Simulation summary

## PbCd5S2Se4 (Cm), -0.75% uniaxial strain along [010]
DFT (PBEsol) results
remark: doubtful
reciprocal of the direction-averaged inverse hole effective mass: 1.137 mₑ

## rhombohedral BiFeO3, ε_biax = +3% in the (0001) plane
DFT (PBE) results
a: 5.789 Å
unit-cell parameter c: 13.77 Å
volumetric mass density: 7.796 g cm⁻³
average nearest-neighbour interatomic distance: 2.035 Å
min. Bi–1NN distance: 2.287 Å
longest Bi bond length in the first coordination shell: 2.583 Å
lab value: unstrained BiFeO3 (R3c): density = 8.39 g/cm³ (polycrystal, X-ray); unstrained BiFeO3 (R3c): a = 5.58, c = 13.872 Å (295 K, diffraction)

## α-MoSi2 (I4/mmm), -0.8% uniaxial strain along [110]
DFT (PBEsol) results
average volume per atom: 13.2 Å3/atom
lab value: unstrained MoSi2 (I4/mmm): volume = 13.42 Å³/atom (diffraction)

## cubic CsGeI3
DFT (PBEsol) results
average volume per atom: 39.8 Å3/atom
lab value: CsGeI3 (R3m): volume = 42.79 Å³/atom (293 K, diffraction)

## trigonal Mn2AsBr (#156), at 4 GPa
rVV10 results
a: 3.758 Å
unit-cell parameter c: 6.659 Å
volumetric mass density: 5.398 g cm⁻³
average nearest-neighbour interatomic distance: 2.474 Å
min. Mn–1NN distance: 2.432 Å
longest Mn bond length in the first coordination shell: 2.758 Å

## Pb2FeTaO6 (P4/mmm), +1.8% shear strain between [110] and [001]
MACE-MPA-0 (machine-learned potential) results
remark: not the ground state
total energy per atom referenced to zero strain: -0.412 meV per atom
shear stress component: 0.745 GPa

## orthorhombic VTaSiGe (#25), at 16 GPa
PET-OMAD-S (machine-learned potential) results
average volume per atom: 13.7 Å3/atom

## trigonal Hf2ZrC2N (#156), ε_biax = +1.2% in the (0001) plane
DFT (PBE) results
electronic DOS in a window of about ±0.2 eV centered on the Fermi energy: 0.172 states/eV per atom
total energy per atom referenced to zero strain: 5.922 meV per atom
mean in-plane stress (negative in compression): 6.284 GPa

## farringtonite (Mg3P2O8), shear strain of +1.5% between the [100] and [010] directions
PET-MAD-S 1.6 (machine-learned potential) results
total energy per atom referenced to zero strain: 0.256 meV per atom
shear stress component: 0.558 GPa

## tetragonal ordered InP0.5Sb0.5 (#115)
r2SCAN meta-GGA results
bulk modulus B: 54 GPa

## tetragonal Ba2ZrSnO6 (#123)
r2SCAN meta-GGA results
average electron effective mass: 0.33 mₑ

## cubic KMg2Ga (#216)
PET-MAD-S 1.6 (machine-learned potential) results
remark: without LO-TO splitting
highest phonon wavenumber at q = 0 (without LO–TO splitting): 191 cm^-1

## cubic ordered GaAs0.75P0.25 (#215)
GFN1-xTB (tight binding) results
shear modulus (VRH average): 31.85 GPa
Young's modulus (Voigt–Reuss–Hill average): 81.33 GPa
C11: 91.26 GPa
C12: 45.51 GPa
C44: 39.75 GPa
Hill-averaged Poisson ratio: 0.277

## orthorhombic ordered Ge0.25Si0.75O2 (#71), ε_biax = +1.5% in the (001) plane
MACE-MPA-0 (machine-learned potential) results
average volume per atom: 8.7 Å3/atom

## P-AuBr, -2.25% uniaxial deformation along [100]
r2SCAN+rVV10 results
remark: doubtful
reciprocal of the direction-averaged inverse hole effective mass: 0.709 mₑ

## cubic Ti2Ni (#227), at 1.5 GPa
AM05 results
remark: doubtful: the average over energy may be far from the value at the Fermi level itself, and can even change the other way
electronic DOS in a window of about ±0.4 eV centered on the Fermi energy: 1.471 states/eV per atom

## hexagonal RbMnSe2O6 (#186)
PBE+U results
average volume per atom: 17.4 Å3/atom

## Ta3WC4 (P-1), C2/m order with 42% unlike pairs
DFT-LDA results
electronic DOS in a window of about ±0.4 eV centered on the Fermi energy: 0.326 states/eV per atom

## tetragonal InBi (#129), -1.2% uniaxial deformation along [001]
DFT (PBEsol) results
calculated VBM–CBM gap: 0.00 eV

## tetragonal ZnSnO2 (#99)
HSE06 hybrid DFT results
calculated direct gap Eg,dir: 2.565 eV

## rhombohedral SrCN2 (#166), in the CaCN2 lattice
DFT (PBE) results
lowest q = 0 optical phonon frequency ν_opt (minus sign if imaginary): 267.3 cm^-1
mean high-frequency relative permittivity: 3.458
static refractive index n(0) averaged over directions: 1.859
extraordinary minus ordinary refractive index: 0.497

## cubic Rb2SnBr6, ε_biax = +3% in the (110) plane
r2SCAN meta-GGA results
calculated VBM–CBM gap: 1.70 eV

## orthorhombic LaMnSi2 (#63), ε_biax = -1% in the (010) plane
DFT (PBEsol) results
electronic DOS in a window of about ±0.2 eV centered on the Fermi energy: 0.418 states/eV per atom
spin polarization near the Fermi level: -13.97 %
max. atomic spin moment ms: 1.775 Bohr magnetons
total energy per atom referenced to zero strain: 2.563 meV per atom
mean in-plane stress (negative in compression): -2.377 GPa
lab value: unstrained LaMnSi2 (TbFeSi2 type, Cmcm): ordered moment = 2.07 μB (for Mn, neutron diffraction)

## tetragonal WTaC2 (#123)
DFT (PBE) results
volumetric mass density: 14.86 g cm⁻³
average nearest-neighbour interatomic distance: 2.211 Å
a: 3.127 Å
unit-cell parameter c: 4.444 Å
mean bond length between the W site and its 6 nearest neighbours: 2.215 Å